indium gallium aluminum arsenide (InGa2Al2As5) [Cm, No. 8] by r²SCAN -> me* 0.08 m_e
Ca2SnGeS4 [P2/m, No. 10] by r²SCAN (remark: without LO-TO splitting) -> ω_max(Γ) 265 cm⁻¹
intermetallic Zr3AgZn2 [P4/mmm, No. 123], under biaxial strain of +1.6% in the (001) plane by DFT-LDA -> density of electronic states g(E) within roughly 0.2 eV on either side of the Fermi level 0.764 states/eV per atom
CdZnHg2STe3 [Amm2, No. 38] by HSE -> volume per atom 31 Å3/atom
CsBrF2 [Pnnm] by GGA-PBEsol -> lowest zone-center optical phonon frequency (negative if imaginary) 24.98 cm⁻¹, one-third of the trace of the high-frequency dielectric tensor 2.380, long-wavelength index of refraction (isotropic average) 1.543
intermetallic Hf2NbRh6Zn3 [Immm, No. 71], -2.25% strain applied along the [010] axis by HSE -> density of electronic states g(E) within roughly 0.4 eV on either side of the Fermi level 0.307 states/eV per atom, E_strained − E_unstrained 3.093 meV atom⁻¹, applied uniaxial stress (σ > 0 for tension) -3.219 GPa
silver bismuth fluoride (AgBiF4) [I4_1/amd, No. 141] by r2SCAN+SOC -> E_f -2.0 eV/atom
tantalum titanium nitride (TaTiN) [P-3m1, No. 164] by LAK -> E_f -1.2 eV/atom
OsIr3 [Cmmm] by DFT-LDA -> volume per atom 14 Å3/atom
PN2F5 [P1, No. 1] by SevenNet-l3i5+D3(BJ) (machine-learned potential) (remark: doubtful: it relaxed to a cell whose proportions differ from the given one's by over 8%) -> volume per atom 18 Å3/atom
LiSr4B3N6 [Im-3m] by HSE -> volume per atom 15 Å3/atom [expt.: volume = 14.80 Å³/atom (diffraction)]
yttrium lutetium aluminum oxide (Y2LuAlO) [P4/mmm, No. 123] by GGA-PBEsol -> bulk modulus 92 GPa
La4PAsSb2 [P2/m], +0.5% uniaxial strain along [001] by PET-OMat-S (machine-learned potential) -> E_strained − E_unstrained 0.174 meV atom⁻¹, applied uniaxial stress (σ > 0 for tension) 0.343 GPa
Ti2VGeSi5 [C2, No. 5] by r²SCAN -> volumetric mass density 4.823 g/cm^3, average nearest-neighbor distance 2.540 Å, lattice parameter a 4.671 Å, unit-cell parameter b 8.152 Å, lattice parameter c 6.506 Å, ∠(a, c) of the conventional cell 90.06 °
Al2SiS [I-42d, No. 122], +1% strain applied along the [100] axis by PBE0 -> computed VBM–CBM gap 2.4 eV
CuAu-ordered copper indium disulfide [P-4m2, No. 115] by mTASK -> me* 0.17 m_e [expt.: CuInS2 (I-42d): electron mass = 0.16 m_e]
Ti2TaS5Se [P3m1], at 1.5 GPa by rVV10 -> lowest zone-center optical phonon frequency (negative if imaginary) 31.08 cm⁻¹
tantalum niobium selenide (Ta5Nb3Se4) [I4mm, No. 107] by PET-OMAD-S (machine-learned potential) (remark: doubtful: it includes the strain energy of another functional's geometry) -> alloy formation enthalpy from the P4/nmm parent compounds Ta2Se and Nb2Se -19.28 meV atom⁻¹
InGaSbP [P4/nmm, No. 129] by GAM -> E_f 0.3 eV/atom
AgCuPbSiTe4 [I-4] by r²SCAN -> volume per atom 32 Å3/atom
Hf4CN3 [Cmmm, No. 65], in the Ti4CN3 lattice by HSE -> density of electronic states g(E) within roughly 0.2 eV on either side of the Fermi level 0.186 states/eV per atom
BeCd3S2Se2 [R3m] by GGA-PBEsol -> volume per atom 23 Å3/atom
Cs4Cu4Te3Se [Cm, No. 8], [100] axis strained by -4.5%, remaining dimensions unchanged by evGW@r2SCAN -> computed Eg^dir 2.267 eV
Na2CdZn3AlGaS8 [P1, No. 1] by GGA-PBEsol -> lowest zone-center optical phonon frequency (negative if imaginary) 53.44 cm⁻¹, one-third of the trace of the high-frequency dielectric tensor 5.201, long-wavelength index of refraction (isotropic average) 2.280
SbClBr2 [P1] by DFT-LDA (remark: doubtful: it includes the strain energy of another functional's geometry) -> E_f -0.9 eV/atom
barium copper oxide (BaCu2O2) [I4_1/amd, No. 141] by r²SCAN -> volume per atom 16 Å3/atom [expt.: volume = 16.48 Å³/atom (diffraction)]
SbGa3P3As [R3m, No. 160] by DFT-LDA -> E_f -0.1 eV/atom
Na2TiCrS4 [P2/m], on the lattice of Na2TiCrSe4 by r²SCAN (remark: without LO-TO splitting) -> ω_max(Γ) 298 cm⁻¹
cesium calcium cadmium antimonide (Cs2CaCdSb2) [P-4m2, No. 115] by r²SCAN (remark: without LO-TO splitting) -> ω_max(Γ) 199 cm⁻¹
intermetallic Pd5In [P4/mmm, No. 123] by HSE -> lowest zone-center optical phonon frequency (negative if imaginary) 70.62 cm⁻¹
GeSiO4 [Cc, No. 9] by GGA-PBEsol -> E_f -2.2 eV/atom
NaTlSSe [I212121] by r²SCAN -> volumetric mass density 4.711 g/cm^3, average nearest-neighbor distance 2.635 Å, lattice parameter a 6.557 Å, unit-cell parameter b 6.692 Å, average nearest-neighbor distance around Na (CN = 4) 2.826 Å